Simulation summary

trigonal magnesium telluride (space group P3m1) | PBEsol | mean atomic volume: 33.4 Å³ per atom; vs experiment: MgTe (P63mc): volume 32.42 Å³/atom (diffraction)